{"compound": "CaGeN", "space_group": "P4/nmm", "method": "MACE-MPA-0 (machine-learned potential)", "elastic constant C44 [GPa]": 27.90, "VRH Poisson's ratio": 0.276, "isotropic aggregate V_P [km s⁻¹]": 5.570, "S-wave velocity of the polycrystalline material [km s⁻¹]": 3.100, "Debye temperature from elastic constants [K]": 407.8}
{"compound": "CoPd2InSb", "space_group": "P-6m2", "method": "PET-OMat-S (machine-learned potential)", "elastic constant C44 [GPa]": 42.22, "highest Γ-point phonon frequency of the simulation cell [cm^-1]": 254.9, "VRH Poisson's ratio": 0.348, "isotropic aggregate V_P [km s⁻¹]": 4.262, "S-wave velocity of the polycrystalline material [km s⁻¹]": 2.057, "Debye temperature from elastic constants [K]": 263.5}
{"compound": "SrPdAu4", "space_group": "P-6m2", "method": "PET-MAD-S 1.6 (machine-learned potential)", "elastic constant C44 [GPa]": 35.48, "VRH Poisson's ratio": 0.355, "isotropic aggregate V_P [km s⁻¹]": 3.325, "S-wave velocity of the polycrystalline material [km s⁻¹]": 1.575, "Debye temperature from elastic constants [K]": 191.5}
{"compound": "SrLiIn2Sn", "space_group": "I4mm", "method": "PET-OMat-S (machine-learned potential)", "elastic constant C44 [GPa]": 19.28, "highest Γ-point phonon frequency of the simulation cell [cm^-1]": 392.8, "VRH Poisson's ratio": 0.250, "isotropic aggregate V_P [km s⁻¹]": 3.137, "S-wave velocity of the polycrystalline material [km s⁻¹]": 1.811, "Debye temperature from elastic constants [K]": 199.0}
{"compound": "LaCoGeP", "space_group": "P4/nmm", "method": "PET-OMat-S (machine-learned potential)", "elastic constant C44 [GPa]": 37.87, "highest Γ-point phonon frequency of the simulation cell [cm^-1]": 341.8, "VRH Poisson's ratio": 0.251, "isotropic aggregate V_P [km s⁻¹]": 4.887, "S-wave velocity of the polycrystalline material [km s⁻¹]": 2.816, "Debye temperature from elastic constants [K]": 344.4}
{"compound": "RbZnAs", "space_group": "P63/mmc", "method": "PET-MAD-S 1.6+D3(BJ) (machine-learned potential)", "elastic constant C44 [GPa]": 17.43, "highest Γ-point phonon frequency of the simulation cell [cm^-1]": 239.6, "VRH Poisson's ratio": 0.211, "isotropic aggregate V_P [km s⁻¹]": 3.969, "S-wave velocity of the polycrystalline material [km s⁻¹]": 2.403, "Debye temperature from elastic constants [K]": 261.6}
{"compound": "HfIn3", "space_group": "I4/mmm", "method": "PET-OMat-S (machine-learned potential)", "elastic constant C44 [GPa]": 24.09, "highest Γ-point phonon frequency of the simulation cell [cm^-1]": 154.0, "VRH Poisson's ratio": 0.321, "isotropic aggregate V_P [km s⁻¹]": 3.580, "S-wave velocity of the polycrystalline material [km s⁻¹]": 1.840, "Debye temperature from elastic constants [K]": 216.2}
{"compound": "SrNi2GaSi", "space_group": "P4/nmm", "method": "SevenNet-0 (machine-learned potential)", "elastic constant C44 [GPa]": 28.68, "highest Γ-point phonon frequency of the simulation cell [cm^-1]": 285.8, "VRH Poisson's ratio": 0.367, "isotropic aggregate V_P [km s⁻¹]": 4.441, "S-wave velocity of the polycrystalline material [km s⁻¹]": 2.038, "Debye temperature from elastic constants [K]": 264.8}
{"compound": "Fe2CuCo2NiCd2", "space_group": "P-4m2", "method": "SevenNet-l3i5 (machine-learned potential)", "remark": "doubtful: it relaxed to a cell whose proportions differ from the given one's by over 8%", "elastic constant C44 [GPa]": 55.96, "highest Γ-point phonon frequency of the simulation cell [cm^-1]": 222.6, "VRH Poisson's ratio": 0.418, "isotropic aggregate V_P [km s⁻¹]": 4.289, "S-wave velocity of the polycrystalline material [km s⁻¹]": 1.613, "Debye temperature from elastic constants [K]": 228.1}
{"compound": "Hg2OTe", "space_group": "I-42d", "method": "SevenNet-l3i5 (machine-learned potential)", "remark": "doubtful: it relaxed to a cell whose proportions differ from the given one's by over 8%", "elastic constant C44 [GPa]": 6.69, "highest Γ-point phonon frequency of the simulation cell [cm^-1]": 352.9, "VRH Poisson's ratio": 0.456, "isotropic aggregate V_P [km s⁻¹]": 2.775, "S-wave velocity of the polycrystalline material [km s⁻¹]": 0.786, "Debye temperature from elastic constants [K]": 90.61}
{"compound": "CsKRbAu3As2", "space_group": "R-3m", "system": "2/2 superlattice", "method": "PET-OMAD-S+D3(BJ) (machine-learned potential)", "elastic constant C44 [GPa]": 11.45, "VRH Poisson's ratio": 0.321, "isotropic aggregate V_P [km s⁻¹]": 2.492, "S-wave velocity of the polycrystalline material [km s⁻¹]": 1.278, "Debye temperature from elastic constants [K]": 143.0}
{"compound": "Cr3Sn", "space_group": "P63/mmc", "method": "PET-OMat-S (machine-learned potential)", "elastic constant C44 [GPa]": 60.71, "highest Γ-point phonon frequency of the simulation cell [cm^-1]": 278.4, "VRH Poisson's ratio": 0.325, "isotropic aggregate V_P [km s⁻¹]": 5.304, "S-wave velocity of the polycrystalline material [km s⁻¹]": 2.702, "Debye temperature from elastic constants [K]": 372.6}
{"compound": "B4 MgO", "method": "rigid-ion Morse (force field)", "elastic constant C44 [GPa]": 40.74, "VRH Poisson's ratio": 0.388, "isotropic aggregate V_P [km s⁻¹]": 7.415, "S-wave velocity of the polycrystalline material [km s⁻¹]": 3.179, "Debye temperature from elastic constants [K]": 466.3, "measured": "MgO (Fm-3m): Poisson's ratio 0.175, transverse speed of sound 5.968 km/s (polycrystal, 99.95% dense, 295 K, ultrasonic interferometry); MgO (periclase, Fm-3m): longitudinal speed of sound 9.68 km/s (298 K, isotropic average from elastic moduli), Debye temperature 946 K (single crystal)"}
{"compound": "Nb2Co2Ga", "space_group": "P4/mbm", "method": "MACE-MPA-0 (machine-learned potential)", "elastic constant C44 [GPa]": 79.29, "highest Γ-point phonon frequency of the simulation cell [cm^-1]": 293.3, "VRH Poisson's ratio": 0.363, "isotropic aggregate V_P [km s⁻¹]": 5.699, "S-wave velocity of the polycrystalline material [km s⁻¹]": 2.645, "Debye temperature from elastic constants [K]": 363.9}
{"compound": "CrMoGe2O4", "space_group": "R-3m", "system": "1/1 superlattice", "method": "PET-OMat-S (machine-learned potential)", "remark": "doubtful: it relaxed to a cell whose proportions differ from the given one's by over 8%", "elastic constant C44 [GPa]": 21.32, "VRH Poisson's ratio": 0.345, "isotropic aggregate V_P [km s⁻¹]": 5.356, "S-wave velocity of the polycrystalline material [km s⁻¹]": 2.604, "Debye temperature from elastic constants [K]": 365.2}
{"compound": "Ir4GaSn2Pb", "space_group": "P-6m2", "system": "1 + 1 superlattice", "method": "PET-OMat-S (machine-learned potential)", "elastic constant C44 [GPa]": 84.18, "VRH Poisson's ratio": 0.350, "isotropic aggregate V_P [km s⁻¹]": 3.938, "S-wave velocity of the polycrystalline material [km s⁻¹]": 1.891, "Debye temperature from elastic constants [K]": 234.6}